First-principles data

| Crystal | Symmetry | System | Functional | Result | experiment |
|---|---|---|---|---|---|
| NiS | F-43m, no. 216 | - | HSE06 | theoretical band-gap energy 0.00 eV | NiS (hexagonal NiAs-type, low-temperature phase, P63/mmc): band gap 0.15 eV (single crystal, optical reflectivity) |
| Li12U3WN12 | Im-3m, no. 229 | - | r2SCAN | magnetic moment 0.00 μB per atom | - |
| Cu3GeTa2NbO11 | C2/c | temperature: 300 | HSE06 | largest principal value of the lattice thermal conductivity tensor at 300 K (HSE06, phonon BTE) 2.84 W/(m·K); average isotopically pure lattice thermal conductivity at 300 K (BTE, HSE06) 2.13 W/(m·K); four-phonon scattering fraction for heat-carrying phonons at 300 K (BTE, HSE06) 22.0 %; Λ50 at 300 K (phonon BTE, HSE06) 5.5 nm; lattice thermal conductivity κa at 300 K (Boltzmann transport, HSE06 hybrid functional) 1.84 W/(m·K); HSE06 phonon thermal conductivity in the b direction at 300 K from Boltzmann transport theory 1.67 W/(m·K) | - |
| InHfTaO6 | P42nm | - | r2SCAN | bulk modulus 217 GPa | - |
| CdSbP | P4_1, no. 76 | - | HSE06 | cell volume per atom 29.3 A^3/atom | - |
| AgRh2Ir3Sb4Te2Se6 | P-3, no. 147 | - | LDA | modulus of rigidity 66 GPa; Young's modulus 171 GPa | - |
| TaNiB2 | Pnma | (210) surface, no spin | r2SCAN | surface energy σ 2.83 J/m^2 | - |
| MgAs2Te2Se2 | R-3m, no. 166 | - | HSE06 | theoretical minimum direct band gap 0.97 eV | - |
| Cd4Se3S | Pmn21 | - | HSEsol | theoretical band-gap energy 1.62 eV | - |
| (OF2)(PF5) | P1, no. 1 | - | r²SCAN+rVV10 | theoretical band-gap energy 4.12 eV | - |
| Ti4O3N | Pm-3m, no. 221 | - | r2SCAN | bulk modulus 230 GPa | - |
| Cs3Bi2V2O8(AsO4) | C2/c, no. 15 | - | PBEsol | cell volume per atom 17.5 A^3/atom | - |